Computed values

## BaSc₂Ac₂O₇ in I4/mmm
DFT-PBE results
atomic volume: 15.3 A^3/atom

## Rb₃Mg₄Sb₅O₁₈ in P321
r2SCAN+rVV10 results
atomic volume: 16.4 A^3/atom

## Li5AlSi in R3m
DFT-PBE results
atomic volume: 15.4 A^3/atom

## Pd₆GeSiP in P-6
DFT-r2SCAN results
atomic volume: 14.5 A^3/atom

## CsCuTiSe₃ in Cmc2₁
DFT-r2SCAN results
atomic volume: 26.3 A^3/atom

## LiLaSnP₂ in C2/m
DFT-r2SCAN results
atomic volume: 25.6 A^3/atom

## RbAuTe in Pmma
DFT-r2SCAN results
atomic volume: 39.4 A^3/atom
lab value: volume = 36.20 Å³/atom (diffraction)

## Cs₂Al₂S₃Br₂ in P-43m
DFT-PBE results
atomic volume: 40.7 A^3/atom

## LaZnBiSb in P4/nmm
DFT-r2SCAN results
atomic volume: 27.5 A^3/atom

## RbCo₄O₈ in P-1
DFT-r2SCAN results
atomic volume: 11.2 A^3/atom

## orthorhombic perovskite BaPbO₃
DFT-r2SCAN results
atomic volume: 15.8 A^3/atom
lab value: volume = 15.44 Å³/atom (diffraction)

## CsFe2F7 in P4/mbm
r2SCAN+U results
atomic volume: 15.6 A^3/atom